DFT results

Formula, Symmetry, System, Method, Remark, Result, experiment
GeIrV6, #200, -, rVV10, -, formation energy -0.3 eV/atom, -
LuNi2Si2, #139, under uniaxial strain of -1% in the [100] direction, DFT-HSE06, -, volume 14 Å³/atom, -
CsLi2P, #59, -, DD-RSH-CAM, -, calculated smallest direct gap 2.044 eV, -
PtS4Se4Sn3, #156, -, rVV10, -, lowest optical phonon at the zone centre (negative if imaginary) 62.18 cm⁻¹, -
Ag2CdI4, I-42m, -1.2% biaxial strain in the (100) plane, vdW-DF-cx, -, volume 35 Å³/atom, -
O2Si, #182, strained +1.12% in shear between [11-20] and [1-100], r²SCAN+D4, -, lowest optical phonon at the zone centre (negative if imaginary) -27.13 cm⁻¹; long-wavelength refractive index (mean over directions) 1.450, unstrained O2Si (amorphous): refractive index 1.46 (glass)
AgIn3As2S2, P-4m2, at 1.5 GPa, DFT-r2SCAN, -, volume 26 Å³/atom, -
AsGe5Ti3, #5, -, DFT-r2SCAN, -, volume 16 Å³/atom, -
monoclinic MgO4W, -, strained +3.38% in shear between [100] and [010], DFT-PBEsol, -, calculated smallest direct gap 3.497 eV, "unstrained MgO4W (wolframite, monoclinic, P2/c): band gap 4.06 eV"
ordered Ga0.4Al0.6As, #8, under uniaxial strain of -1.6% in the [100] direction, HSE03, -, "calculated smallest direct gap 1.937 eV; energy relative to the unstrained cell 2.456 meV/atom; uniaxial stress, positive in tension -2.137 GPa", -
ordered AlP0.25As0.75, #25, -, HLE17, doubtful, hole mass (harmonic mean over directions) 0.320 m_e, -
Zr2Mo3Ir, R-3m, -, PET-MAD-S 1.6 (machine-learned potential), -, volume 18 Å³/atom, -